Ag3NaS2Se2Zr (Cmm2, no. 35)
functional: AM05
onset of strong absorption (10 per μm): 2.700 eV
reflectance at 589 nm: 22.74 %
refractive index at 589 nm: 2.814
extinction coefficient at 589 nm: 0.148
refractive index at 193 nm: 2.199
extinction coefficient at 193 nm: 1.321

Rb2In2As2O (C2/m)
functional: revM11
onset of strong absorption (10 per μm): 5.820 eV
reflectance at 589 nm: 12.19 %
refractive index at 589 nm: 2.072
extinction coefficient at 589 nm: 0.000
refractive index at 193 nm: 2.899
extinction coefficient at 193 nm: 0.307

Ca2As2O7 (dicalcium diarsenate) (P-1, no. 2)
functional: PBE0-1/3
onset of strong absorption (10 per μm): 8.096 eV
reflectance at 589 nm: 5.565 %
refractive index at 589 nm: 1.617
extinction coefficient at 589 nm: 0.000
refractive index at 193 nm: 1.777
extinction coefficient at 193 nm: 0.000

CuGa2PSe2 (I-4m2, no. 119)
functional: HSE
onset of strong absorption (10 per μm): 2.465 eV
reflectance at 589 nm: 27.33 %
refractive index at 589 nm: 3.173
extinction coefficient at 589 nm: 0.223
refractive index at 193 nm: 2.694
extinction coefficient at 193 nm: 2.291

CO2 (R-3m)
functional: DD-PBE0
remark: doubtful: the result may have an error that comes from the set-up or the analysis
onset of strong absorption (10 per μm): 13.06 eV
reflectance at 589 nm: 2.954 %
refractive index at 589 nm: 1.415
refractive index at 193 nm: 1.472
measured: CO2 (solid, Pa-3): refractive index = 1.41 (at 589 nm)

PbHg2Zn3Se6 (Pmm2), on the lattice of CdHg2Zn3Se6
functional: Hartree-Fock
onset of strong absorption (10 per μm): 7.115 eV
reflectance at 589 nm: 12.52 %
refractive index at 589 nm: 2.095
extinction coefficient at 589 nm: 0.000
refractive index at 193 nm: 2.557
extinction coefficient at 193 nm: 0.000

wurtzite-derived Mg2N3P
functional: RS-DDH
onset of strong absorption (10 per μm): 7.017 eV
reflectance at 589 nm: 9.858 %
refractive index at 589 nm: 1.915
extinction coefficient at 589 nm: 0.000
refractive index at 193 nm: 2.321
extinction coefficient at 193 nm: 0.002

Al2Te3 (aluminium telluride) (I4_1md, no. 109)
functional: HSE
onset of strong absorption (10 per μm): 3.347 eV
reflectance at 589 nm: 23.17 %
refractive index at 589 nm: 2.856
extinction coefficient at 589 nm: 0.000
refractive index at 193 nm: 1.718
extinction coefficient at 193 nm: 2.407

La3FeO6 (lanthanum iron oxide) (Cmc2_1, no. 36)
functional: r²SCAN
onset of strong absorption (10 per μm): 3.576 eV
reflectance at 589 nm: 13.80 %
refractive index at 589 nm: 2.182
extinction coefficient at 589 nm: 0.000
refractive index at 193 nm: 2.349
extinction coefficient at 193 nm: 0.995

AgCNSe (Pnnm, no. 58)
functional: r²SCAN
onset of strong absorption (10 per μm): 3.632 eV
reflectance at 589 nm: 14.24 %
refractive index at 589 nm: 2.212
extinction coefficient at 589 nm: 0.000
refractive index at 193 nm: 1.703
extinction coefficient at 193 nm: 0.869

MgCdSe2 (Amm2)
functional: HSE
onset of strong absorption (10 per μm): 3.692 eV
reflectance at 589 nm: 15.75 %
refractive index at 589 nm: 2.316
extinction coefficient at 589 nm: 0.000
refractive index at 193 nm: 2.473
extinction coefficient at 193 nm: 1.496

As4SnS8 (F-43m), at 4.5 GPa
functional: GGA-PBEsol
onset of strong absorption (10 per μm): 1.518 eV
reflectance at 589 nm: 39.01 %
refractive index at 589 nm: 4.262
extinction coefficient at 589 nm: 0.514
refractive index at 193 nm: 1.234
extinction coefficient at 193 nm: 2.255

LaOScSe2 (P4/nmm, no. 129)
functional: TASK
onset of strong absorption (10 per μm): 2.861 eV
reflectance at 589 nm: 21.31 %
refractive index at 589 nm: 2.714
extinction coefficient at 589 nm: 0.042
refractive index at 193 nm: 1.910
extinction coefficient at 193 nm: 0.918

Li3PO4 (trilithium phosphate) (P-43m, no. 215)
functional: HSE
onset of strong absorption (10 per μm): 8.852 eV
reflectance at 589 nm: 4.484 %
refractive index at 589 nm: 1.537
extinction coefficient at 589 nm: 0.000
refractive index at 193 nm: 1.646
extinction coefficient at 193 nm: 0.000
measured: Li3PO4 (Pmn21): refractive index = 1.557 (at 589 nm, middle principal value, optical mineralogy)

LaSF (lanthanum fluoride sulfide) (P4/nmm, no. 129)
functional: GGA-PBEsol
onset of strong absorption (10 per μm): 3.413 eV
reflectance at 589 nm: 21.66 %
refractive index at 589 nm: 2.741
extinction coefficient at 589 nm: 0.023
refractive index at 193 nm: 2.698
extinction coefficient at 193 nm: 2.061
measured: refractive index = 2.06 (tetragonal, PbFCl type, least principal value, immersion)

downeyite (selenium(IV) oxide)
functional: r2SCAN+D3(BJ)
onset of strong absorption (10 per μm): 4.395 eV
reflectance at 589 nm: 13.25 %
refractive index at 589 nm: 2.145
extinction coefficient at 589 nm: 0.000
refractive index at 193 nm: 1.896
extinction coefficient at 193 nm: 1.274
measured: refractive index = 1.76 (at 589 nm)